Simulation summary

Compound  Symmetry  System  Theory  Result  measured
MgCd3S3Se  P3m1, No. 156  at 2 GPa  DFT-r2SCAN  calculated smallest direct gap 1.598 eV  -
NaLi3Be2S4  Cm, No. 8  -  DSH  calculated smallest direct gap 6.042 eV  -
AlB4N5  Imm2, No. 44  +1% biaxial strain in the (001) plane  DFT-HSE06  calculated smallest direct gap 4.674 eV  -
wolframite-type InVO4  -  +0.75% biaxial strain in the (100) plane  HSE12s  calculated smallest direct gap 3.275 eV  -
MgSe2  C2/m, No. 12  -  HSE03  calculated smallest direct gap 0.298 eV  -
Rb3Sc2AlSb3H3  R3, No. 146  -  DFT-HSE06  calculated smallest direct gap 2.269 eV  -
Cs2H2FCl3  Fmm2, No. 42  -  GW (G0W0 from r²SCAN)  calculated smallest direct gap 7.792 eV  -
TiSiC2  P-4m2, No. 115  at 3 GPa  r²SCANh  calculated smallest direct gap 1.499 eV  -
AgPbInS3  Cm  -  SCAN+rVV10  calculated smallest direct gap 1.883 eV  -
chalcopyrite CuAlS2  -  +3% biaxial strain in the (110) plane  DFT-HSE06  calculated smallest direct gap 2.931 eV; energy relative to the unstrained cell 15.43 meV/atom; mean in-plane stress, positive in tension 4.308 GPa  unstrained CuAlS2 (I-42d): band gap = 3.5 eV (optical absorption and thermoreflectance)
Al3InAs4  P-43m, No. 215  at 1.5 GPa  DFT-HSE06  calculated smallest direct gap 2.196 eV  -
Cs2CdS2  Ibam, No. 72  -  DFT-PBEsol  calculated smallest direct gap 2.370 eV  -
InCdBiCl6  P312, No. 149  -  DFT-r2SCAN  calculated smallest direct gap 3.364 eV  -
LaVO4  Pban  -  DFT-r2SCAN  calculated smallest direct gap 2.922 eV  -
Rb2HgSe  Fm-3m  -  r²SCANh  calculated smallest direct gap 2.824 eV  -
Cu2InScSe3S  P1, No. 1  -  rSCAN  calculated smallest direct gap 1.233 eV  -